DFT results

Calculations on Cu2InGaO4 [P2/m] (-1% uniaxial strain along [100]) with DFT (LDA) (remark: without LO-TO splitting) yield a maximum zone-center phonon frequency (no LO-TO splitting) of 707 cm⁻¹.

Calculations on Zr₂N₂O [I4/mmm, no. 139] (at p = 4.5 GPa) with DFT (LDA) (remark: without LO-TO splitting) yield a maximum zone-center phonon frequency (no LO-TO splitting) of 810 cm⁻¹.

Calculations on HgCdSe₂ [P3m1, no. 156] with Stillinger-Weber (force field) (remark: without LO-TO splitting) yield a maximum zone-center phonon frequency (no LO-TO splitting) of 249 cm⁻¹.

With PET-OMat-S (machine-learned potential), we obtain for GaN (biaxially strained by -1.5% in the (0001) plane) (remark: without LO-TO splitting) a maximum zone-center phonon frequency (no LO-TO splitting) of 671 cm⁻¹. Experimentally, unstrained GaN (P63mc) has a highest zone-centre phonon of 692 cm⁻¹ (300 K, inelastic x-ray scattering).

With DFT-PBEsol, we obtain for LiPdAl2 [Fm-3m] (remark: without LO-TO splitting) a maximum zone-center phonon frequency (no LO-TO splitting) of 434 cm⁻¹.

With DFT-PBE, we obtain for CaF2-type CoSi₂ (ε_[111] = +2.4%, uniaxial) (remark: without LO-TO splitting) a maximum zone-center phonon frequency (no LO-TO splitting) of 330 cm⁻¹.

Calculations on GaScN₂ [R3̄m, no. 166] (in the unit cell of ScAlN₂) with DFT (LDA) (remark: without LO-TO splitting) yield a maximum zone-center phonon frequency (no LO-TO splitting) of 706 cm⁻¹.

Calculations on CdI2-type MgCl₂ with PBE+D3(BJ) (remark: without LO-TO splitting) yield a maximum zone-center phonon frequency (no LO-TO splitting) of 349 cm⁻¹.